First-principles data

Q: What does r²SCAN+rVV10 give for a neutral Tl vacancy in Tl2Fe3S4 (C2/m) (36-atom cell, from the pure elements) (remark: doubtful: it includes the strain energy of another functional's geometry)?
A: The defect formation energy is -4.97 eV.

Q: What does hybrid DFT (HSE06) give for a neutral platinum antisite on the zirconium site in MgZrPtPd (F-43m) (simulation box of 32 atoms)?
A: The near-Fermi-level density of states (DOS, window half-width ≈ 0.4 eV) is 0.465 states/eV per atom.

Task: estimate the DFT-PBEsol result for zinc-site magnesium in Ba2ZnSi3 (Fmmm) (1 out of 4).
Answer: near-Fermi-level density of states (DOS, window half-width ≈ 0.4 eV) 0.449 states/eV per atom

Task: estimate the MACE-MPA-0 (machine-learned potential) result for V3Se2S2 (Cm).
Answer: enthalpy of formation -0.82 eV per atom

Q: What does hybrid DFT (HSE06) give for the (001) surface of TiTaSb (I4/mmm) (7.1 Å film) (remark: doubtful: it includes the strain energy of another functional's geometry)?
A: The surface energy is 0.83 J m⁻².

Q: What does DFT (r2SCAN) give for Ta2Nb4CN5(1 0 0) (C2/m) (16.9 Å thick)?
A: The mean nearest-neighbor separation is 2.163 Å, the extent of the slab's atomic coordinates along the surface normal is 15.39 Å and the shortest interatomic distance d_min is 2.033 Å.

Task: estimate the PET-OMat-S (machine-learned potential) result for Mg4HfZr3Rh4Ga4 (P-43m).
Answer: vt (polycrystal) 2.377 km/s and Debye temperature derived from elastic moduli 307.4 K

Task: estimate the DFT-PBEsol result for ordered InAs0.25Sb0.75 (P-1).
Answer: cell parameter a 4.138 Å, unit-cell edge length b 7.284 Å and unit cell dimension c 7.372 Å

Task: estimate the hybrid DFT (HSE06) result for a neutral fluorine vacancy defect (site 1 of 2) in Fr2AsOF5 (I4mm) (simulation box of 36 atoms) (remark: doubtful).
Answer: calculated max. energy gap near EF 2.445 eV

Q: What does AM05 give for scandium-site tin (site 1 of 2) in ScGaO3 (R3) (1 out of 8)?
A: The net spin magnetic moment per cell is 0.927 μ_B and the maximum atom-resolved spin moment is 0.326 μ_B.

Task: estimate the optB86b-vdW result for RhNi3(1 0 0) (I4/mmm) (7.1 Å thick).
Answer: total magnetic moment per atom 0.72 μ_B/atom

Task: estimate the HSEsol+SOC result for CaY2Cu(1 1 0) (P4/mmm) (7.4 Å thick).
Answer: vacuum work function 3.00 eV

Q: What does DFT-PBEsol give for the neutral carbon interstitial in Ce2NiGa10 (I4/mmm) (simulation box of 26 atoms) (remark: doubtful)?
A: The spin polarization near the Fermi level is 20.34 % and the net spin magnetic moment per cell is 0.975 μ_B.

Task: estimate the PET-OMat-S (machine-learned potential) result for TiAu4(1 0 1) (I4/m) (10.1 Å thick).
Answer: surface energy 1.35 J m⁻²

Q: What does MACE-MPA-0 (machine-learned potential) give for MgZn2HgSe2Te2 (Pm)?
A: The Voigt–Reuss–Hill shear modulus is 17.16 GPa, the Hill-averaged Young's modulus is 45.31 GPa, the ω_max(Γ) of the simulation cell is 257.6 1/cm, the ΔE_mix vs. Amm2 Zn3HgSe2Te2 and Amm2 Mg3HgSe2Te2 is 10.96 meV atom⁻¹, the Poisson's ratio νH in the Hill approximation is 0.320 and the polycrystalline P-wave velocity is 3.462 km/s.

Q: What does DFT-PBEsol give for silver-site copper in AgBC4N4 (P-43m) (1 out of 4)?
A: The cell parameter a is 5.605 Å, the average distance from the dopant site to its 4 nearest neighbors is 1.916 Å and the ΔV/V (per-atom volumes) is -4.399 %.

Q: What does hybrid DFT (HSE06) give for LuNiAl2(0 0 1) (Cmcm) (13.5 Å thick)?
A: The vacuum work function is 4.00 eV.

Q: What does rSCAN give for bcc Au?
A: The calculated band-gap energy is 0.00 eV.
Experiment gives Au (Fm-3m) a band gap of 0 eV (a metal, no gap).

Q: What does DFT (r2SCAN) give for Si substituting for Ge in MnGaGe (P4/nmm) (1 in 8) (remark: doubtful: the cells may be in different spin or electronic states, so their differences needn't come from the stated change)?
A: The substitutional energy is -0.01 eV.

Task: estimate the vdW-DF2 result for Rb2Co2NiS4(1 1 0) (Fmmm) (4.9 Å thick).
Answer: maximum atom-resolved spin moment 1.796 μ_B

Q: What does TM give for Au substituting for Pt (site 2 of 3) in Pt3Al (P4/mbm) (1 in 24)?
A: The near-Fermi-level density of states (DOS, window half-width ≈ 0.4 eV) is 0.502 states/eV per atom.

Q: What does PBEsol+D3(BJ) give for oxygen-site chlorine (site 2 of 4) in CaSbO4 (P-1) (1 out of 16)?
A: The calculated HOMO-LUMO energy gap ΔEHL is 0.190 eV.

Q: What does DFT (LDA) give for Zn2Ge3O8(1 0 0) (C2/m) (14.4 Å thick) (remark: doubtful: it includes the strain energy of another functional's geometry)?
A: The surface energy is 0.63 J m⁻².

Q: What does DFT-PBEsol give for Ir substituting for Al in Co2AlSi2 (P-3m1) (1 in 6)?
A: The substitutional energy is 2.20 eV.